According to PBEsol+SOC, Mo_Ga in tetragonal Ga2S2Te (I41md) (1 out of 16) (remark: doubtful: the run may have ended in a false, metastable or unconverged electronic or spin state) has a net spin moment of the cell of 1.015 μB, a largest spin moment on one atom of 0.756 μB and a largest orbital moment on one atom, in size of 0.029 μB.
At the MS-PBEl level, monoclinic Ta9VMo6 intermetallic (Cm) (well-separated dopants) shows a density of states within about 0.4 eV of the Fermi level of 0.907 states/eV per atom.
According to r2SCAN meta-GGA, orthorhombic Au3SnBi2 intermetallic (Fmmm) has a lattice constant a of 5.831 Å, a lattice constant b of 5.821 Å, a lattice constant c of 17.52 Å, a density of 12.59 g/cm³, a mean distance to the nearest neighbour of 2.872 Å and a mean distance from Bi to its 6 nearest neighbours of 2.927 Å.
At the HISS level, C_i⁰ in tetragonal MnAgZn intermetallic (P4/nmm) (cell size N_atoms = 24) shows a density of states within about 0.4 eV of the Fermi level of 0.283 states/eV per atom, a spin polarisation near the Fermi level of -23.13 %, a net spin moment of the cell of 29.68 μB and a largest spin moment on one atom of 3.998 μB.
According to r2SCAN meta-GGA, V_Ni⁰ (site 1 of 3) in tetragonal yttrium nickel copper arsenide Y2Ni4CuAs3 (P-4m2) (cell size N_atoms = 30) has a density of states within about 0.4 eV of the Fermi level of 0.516 states/eV per atom.
At the DFT (PBEsol) level, Cu_Zn in monoclinic rubidium zinc indium arsenide RbZnInAs2 (C2/m) (1 out of 6) shows a calculated widest gap near the Fermi level of 0.245 eV and a calculated gap between filled and empty levels of 0.000 eV.
At the r²SCAN+rVV10 level, orthorhombic lanthanum chromium sulfide LaCrS3 (Pnma) shows a volume of 19.7 Å³ per atom.
At the rVV10 level, a 2D slab of orthorhombic neodymium tritelluride (Cmcm) (layer count 2) shows a spin polarisation near the Fermi level of 41.80 % and a largest spin moment on one atom of 3.148 μB.
At the PBEsol+DMFT level, trigonal TiPd7Cu4 intermetallic (P-3m1) shows a largest lasting moment of a d shell in the paramagnet of 0.180 μB, a largest instantaneous moment of a d shell of 1.570 μB and a mass enhancement of the quasiparticles of 1.076.
At the HSE06 hybrid DFT level, monoclinic PtPdV6SiGe3 (Pm) (remark: doubtful: it includes the strain energy of another functional's geometry) shows a formation energy of -0.42 eV per atom.
As measured, CoFe0.5Al0.5 (Pm-3m) has an ordered moment of 2.68 μB (film, 10 nm, for Fe, 300 K, XMCD sum rules). According to MGGAC, full-Heusler Co2FeAl has a density of states within about 0.4 eV of the Fermi level of 0.335 states/eV per atom, a spin polarisation near the Fermi level of 6.87 % and a largest spin moment on one atom of 2.954 μB.
At the r2SCAN meta-GGA level, the (10-10) surface of Y3PtGa3Sn2 (P-62m) (18.8 Å film) shows a density of states within about 0.2 eV of the Fermi level of 0.360 states/eV per atom.
At the DFT (PBEsol) level, a trigonal La3As2S(10-10) slab (P-3m1) (11.1 Å slab) shows a surface energy of 1.62 J/m².
According to r2SCAN meta-GGA, Zr6NiCl15 (Im-3m) has a density of states within about 0.4 eV of the Fermi level of 0.357 states/eV per atom.
At the r²SCAN+SOC level, monoclinic ruthenium osmium telluride RuOsTe4 (P2/m) (remark: doubtful: it includes the strain energy of another functional's geometry) shows a formation energy of -0.26 eV per atom.
According to PET-MAD-S 1.6 (machine-learned potential), a L21 ScPd2Al(110) slab (4.5 Å slab) has a surface energy of 1.35 J/m².
According to PBEsol+D3(BJ), an orthorhombic PbBrI(100) slab (Pnma) (8.7 Å slab) has a calculated band gap of 2.54 eV.
At the r²SCAN+SOC level, tetragonal tin germanide SnGe2 (I41/amd) (remark: doubtful: it includes the strain energy of another functional's geometry) shows a formation energy of 0.05 eV per atom.
At the DFT-LDA level, V_Co⁰ in orthorhombic scandium cobalt phosphide ScCoP (Pnma) (cell size N_atoms = 24) shows a density of states within about 0.4 eV of the Fermi level of 0.690 states/eV per atom, a spin polarisation near the Fermi level of -4.03 %, a net spin moment of the cell of 1.849 μB and a largest spin moment on one atom of 0.365 μB.
According to r²SCAN+D3(BJ), a neutral Se-on-S antisite (site 1 of 4) in Hf2PtS4Se2 (P3m1) (36-atom cell, from the pure elements) has a formation energy of 0.54 eV.
According to HSE06 hybrid DFT, Tl_Sn (3-fold site) in monoclinic tritin tetroxide (P21/c) (1 out of 12) (remark: doubtful: it includes the strain energy of another functional's geometry) has a substitution energy of 2.31 eV.
According to DFT (PBEsol), the (101) surface plane of tetragonal Mn2FeAl3 intermetallic (P4/mmm) (8.1 Å slab) has a work function of 4.17 eV.
At the r²SCAN+D3(BJ) level, Zr2NbAg (P4/mmm) shows a volume of 19.9 Å³ per atom.
According to r2SCAN meta-GGA, V_Ca⁰ in tetragonal calcium rhodium palladium germanide Ca2RhPd3Ge4 (P-4m2) (cell size N_atoms = 40) has a density of states within about 0.4 eV of the Fermi level of 0.426 states/eV per atom.